Computed values

DD-RSH-CAM predicts that H4O2SSeSi2 in Pc (at 2 GPa) has a theoretical smallest direct gap of 5.657 eV.

As measured, unstrained BaSe3Ti (P31c) has a band gap of 0.2 eV (lowest absorption edge in polarised infrared transmission). GGA-PBEsol predicts that BaSe3Ti in I4/mcm (lattice parameters set to BaZrSe3 values) (remark: doubtful: the gap is so narrow that the bands may be crossed or inverted) has a theoretical smallest direct gap of 0.043 eV.

mTASK predicts that BCaNO5 in P3121 has a theoretical smallest direct gap of 4.630 eV.

HSE06@PBE predicts that wolframite InTaO4 in P2/c (-1% uniaxial strain along [100]) has a theoretical smallest direct gap of 5.667 eV.